First-principles data

DFT-PBEsol gives CSi5 (P-3m1) an average volume per atom of 16.5 Å3/atom.

MACE-MPA-0 (machine-learned potential) predicts that TlGaSeTe (P4/mbm) has a maximum zone-centre phonon frequency ω_max of the modelled cell of 230.4 cm⁻¹ and a ΔE relative to the Fmmm configuration of -8.105 meV atom⁻¹.

DFT-PBE predicts that ordered NiGe0.5Si0.5 (P21/m) (-2% uniaxial strain along [010]) has an average volume per atom of 13.0 Å3/atom.

DFT-PBEsol predicts that ordered In0.5Ga0.5P (P3m1) (remark: without LO-TO splitting) has a highest-frequency Γ mode without LO–TO splitting of 365 cm⁻¹. Measurements on In0.5Ga0.5P (alloy, F-43m) find a highest zone-centre phonon of 372 cm⁻¹ (infrared transmission).

PW91 predicts that indium gallium nitride (In2GaN3) (P-3m1) has an average volume per atom of 12.1 Å3/atom.

DFT-PBE predicts that lithium cadmium chloride (Li6CdCl8) (Fm-3m) has a Voigt–Reuss–Hill shear modulus of 15.59 GPa, a polycrystalline Young's modulus (Hill) of 39.39 GPa, a second-order elastic constant C11 of 42.03 GPa, a second-order elastic constant C12 of 20.63 GPa and a second-order elastic constant C44 of 20.06 GPa.

DFT-PBE gives BaPO3 (P21/c) an orientationally averaged effective hole mass (harmonic average) of 3.284 m₀.

DFT-PBE predicts that tetragonal barium dioxide (I4/mmm) (+5.4% shear strain between [001] and [100]) (remark: without LO-TO splitting) has a highest-frequency Γ mode without LO–TO splitting of 881 cm⁻¹. In the lab, unstrained BaO2 (I4/mmm) shows a highest zone-centre phonon of 843 cm⁻¹ (powder, Raman).

DFT-PBE gives Pb2Si3C2Ge3 (Imm2) an average volume per atom of 20.4 Å3/atom.

PBE0 predicts that lutetium scandium oxide (R3m) (+3% uniaxial strain along [0001]) has a calculated band gap Eg of 5.48 eV.

DFT-PBEsol gives ordered W0.5Mo0.5Si2 (Cmme) (+1% biaxial strain in the (010) plane) an a of 4.572 Å, a unit-cell parameter b of 7.800 Å, a unit cell dimension c of 9.143 Å, a mass per unit volume of 7.988 g/cm³, a mean NN distance of 2.587 Å and a minimum distance from W to its nearest neighbors of 2.612 Å.

PBE+D3(BJ) predicts that molybdenum rhenium tin sulfide (MoReSn2S8) (P3m1) (+2.4% uniaxial strain along [11-20]) has a N(E) within ~0.4 eV of EF of 0.216 states/eV per atom, an energy relative to the unstrained structure of 4.327 meV atom⁻¹ and a uniaxial stress σ (positive in tension) of 3.109 GPa.

EAM (force field) gives the Fe-Ni compound Fe2Ni5 (R-3m) an average volume per atom of 10.9 Å3/atom.

TPSS gives Ge2PbC3 (P3m1) (-1.5% uniaxial strain along [0001]) a N(E) within ~0.2 eV of EF of 0.143 states/eV per atom.

TPSS gives yttrium gallium aluminum nitride (YGaAl2N4) (P-42m) (+1.8% shear strain between [110] and [001]) a calculated band gap Eg of 1.84 eV.

optB88-vdW predicts that Li6S2HCl (C2) (remark: doubtful: it includes the strain energy of another functional's geometry) has a formation energy of -1.30 eV/atom.

SevenNet-l3i5 (machine-learned potential) predicts that dibarium silicide (Fm-3m) (remark: without LO-TO splitting) has a highest-frequency Γ mode without LO–TO splitting of 71 cm⁻¹.

DFT-PBEsol gives ordered Ge0.375Si0.625 (P3m1) an average volume per atom of 21.1 Å3/atom.

DFT-PBE predicts that Zr2Fe2AsI (R3m) (at 5 GPa) has an a of 4.175 Å, a unit cell dimension c of 20.60 Å, a mass per unit volume of 7.946 g/cm³, a mean NN distance of 2.506 Å, a minimum distance from I to its nearest neighbors of 2.568 Å and a d_max from I to its first coordination shell of 2.587 Å.

DFT-PBE gives InScSe3 (P63/mmc) (remark: doubtful: the gap is so narrow that the bands may be inverted) an electron band mass of 0.05 m₀.

PET-MAD-S 1.6 (machine-learned potential) predicts that diamond-cubic elemental silicon (at 8 GPa) has a compression modulus of 125 GPa. In experiments on Si (cubic diamond, Fd-3m) at ambient pressure, the bulk modulus is 98 GPa (298 K).

DFT (LDA) predicts that HfZrS3Se (P3m1) (-1% uniaxial strain along [0001]) has an electron band mass of 0.48 m₀.

PET-OMat-S (machine-learned potential) predicts that lead ruthenium tin oxide (PbRu2SnO6) (P4/mmm) has a compression modulus of 160 GPa.

PBE+U predicts that rubidium copper iron oxide (RbCuFeO2) (C2/m) has an average volume per atom of 19.2 Å3/atom.

SevenNet-l3i5 (machine-learned potential) predicts that the Fe-Co compound Fe3Co5 (Amm2) (-1.2% biaxial strain in the (001) plane) has an energy relative to the unstrained structure of 3.022 meV atom⁻¹ and an average in-plane stress (σxx + σyy)/2 (tensile > 0) of -3.693 GPa.

SevenNet-0 (machine-learned potential) predicts that calcium manganese sulfide (CaMnS2) (R3m) (remark: not the ground state; without LO-TO splitting) has a highest-frequency Γ mode without LO–TO splitting of 279 cm⁻¹.

PET-MAD-S 1.6 (machine-learned potential) gives the W-Mo compound W2Mo (P-3m1) an average volume per atom of 15.9 Å3/atom.

DFT-PBE predicts that CdHgSeTe (P3m1) has an average volume per atom of 33.3 Å3/atom.

DFT-PBE gives ScIn3N4 (Pm-3m) (-1.5% biaxial strain in the (001) plane) a lowest q = 0 optical phonon frequency ν_opt (minus sign if imaginary) of 105.5 cm⁻¹.

DFT-PBEsol predicts that niobium bismuth antimonide (Nb6BiSb) (Pm-3) (-1% biaxial strain in the (001) plane) has an average volume per atom of 18.0 Å3/atom.

DFT (LDA) predicts that ScGeSe2I (I-4m2) (-0.8% biaxial strain in the (001) plane) has an average volume per atom of 28.5 Å3/atom.

DFT-PBEsol gives cobalt nickel silicide (CoNi2Si6) (I4/mmm) (at 6 GPa) a N(E) within ~0.2 eV of EF of 0.135 states/eV per atom.